Calculations on the (010) surface of Zr3MoRu2Si3 in Amm2 (5.9 Å film) with r2SCAN yield a density of states within about 0.2 eV of the Fermi level of 0.824 states/eV per atom. With LDA, we obtain for the (110) surface of In2AsSb in I-42d (8.9 Å film) an ionization potential of 4.9 eV. Calculations on a Pd_Cu center in Cu2SiS3 in Cmc21 (1 in 12) with HSE06 yield a lattice constant a of 6.451 Å, a lattice constant b of 11.02 Å, a lattice constant c of 6.077 Å, a mean distance from the doped site to its 4 nearest neighbours of 2.496 Å and a change in volume per atom of 0.744 %. With PBEsol, we obtain for KTbS2 in R-3m a largest spin moment on one atom of 5.865 μB. With HSE06, we obtain for YPd6Ga4 in P-6m2 a density of states within about 0.4 eV of the Fermi level of 0.336 states/eV per atom. With PBEsol, we obtain for a Cu_Zn center in Sc2RuZn2 in I4/mmm (1 in 10) a density of states within about 0.4 eV of the Fermi level of 0.354 states/eV per atom. With PBEsol, we obtain for La6RuTe5 in C2/m a volume of 32 Å³ per atom. With sX-LDA, we obtain for the (010) surface of Mg2Cd2S3Se in Cm (10.3 Å film) an ionization potential of 6.7 eV. Calculations on the (010) surface of WSi2C3 in Imm2 (19.1 Å film) with PBEsol yield a density of states within about 0.2 eV of the Fermi level of 0.351 states/eV per atom. With HSE06, we obtain for the (11-20) surface of Rb4BeP2 in R-3m (14.4 Å film) a computed band gap of 0.9 eV. With r2SCAN+rVV10, we obtain for a Mn_Ti center (site 2 of 3) in Ti3TaGa2N2 in P3m1 (1 in 12) a density of states within about 0.4 eV of the Fermi level of 0.402 states/eV per atom, a spin polarisation near the Fermi level of -4.42 %, a net spin moment of the cell of 3.105 μB and a largest spin moment on one atom of 3.450 μB. With WC, we obtain for LaRh2Zn5 in Immm a density of states within about 0.4 eV of the Fermi level of 0.467 states/eV per atom. With PBEsol, we obtain for BaPdGa in P213 a density of states within about 0.4 eV of the Fermi level of 0.681 states/eV per atom, a shear modulus (Hill average) of 9.33 GPa, a Young's modulus (Hill average) of 26.34 GPa, an elastic constant C11 of 60.41 GPa, an elastic constant C12 of 44.23 GPa and an elastic constant C44 of 10.26 GPa. Calculations on Ba2La2CuAgO8 in Amm2 with r2SCAN yield a mean distance from Ag to its 6 nearest neighbours of 2.144 Å. Calculations on AgCo4MnTe7Se in R3m with PBEsol yield an energy of formation of -0.2 eV per atom. Calculations on a Sn_Al center in Mo3Co3Al2 in R32 (1 in 8) with MACE-MPA-0 (machine-learned potential) yield a substitution energy of 0.8 eV. With HSE06, we obtain for a Ta_Ti center (next to 2 Al and 10 Ti) in Ti8Al in I4/mmm (1 in 24) a substitution energy of 0.1 eV. Calculations on the (11-20) surface of SrAlSiH in P3m1 (4.2 Å film) with HLE17 yield a computed band gap of 0.9 eV. Experimentally, bulk SrAlSiH (P3m1) has a band gap of 0.63 eV (powder, optical absorption). With PET-OMat-S (machine-learned potential), we obtain for a Sb_Te center (next to 2 In, 1 La and 3 Sr) in Sr2LaInTe4 in P2/m (1 in 16) a substitution energy of 1.6 eV. Calculations on a Be_Mn center in L21 MnCo2Ge (1 in 8) with r2SCAN+rVV10 yield a density of states within about 0.4 eV of the Fermi level of 0.433 states/eV per atom, a spin polarisation near the Fermi level of 36.43 %, a net spin moment of the cell of 35.61 μB and a largest spin moment on one atom of 3.210 μB. With r2SCAN, we obtain for Ni substituting for Zn in wurtzite ZnTe in P63mc (1 in 18) a lattice constant a of 4.305 Å, a lattice constant c of 7.074 Å, a mean distance from the doped site to its 4 nearest neighbours of 2.567 Å and a change in volume per atom of -0.730 %. Calculations on a Ge_Au^0 center in Ba3Au2Ge4 in C2/m (27-atom cell, from the pure elements) with PBEsol yield a defect formation energy of 0.4 eV. Calculations on a Mg_Ni^0 center in Mg2Rh5NiB2 in P4/mbm (40-atom cell) with HISS yield a density of states within about 0.4 eV of the Fermi level of 0.238 states/eV per atom, a spin polarisation near the Fermi level of -3.79 %, a net spin moment of the cell of 5.032 μB and a largest spin moment on one atom of 1.434 μB. Calculations on a Pt_Rh^0 center in Mo2RhPt in P4/mmm (32-atom cell) with r2SCAN yield a density of states within about 0.4 eV of the Fermi level of 0.705 states/eV per atom.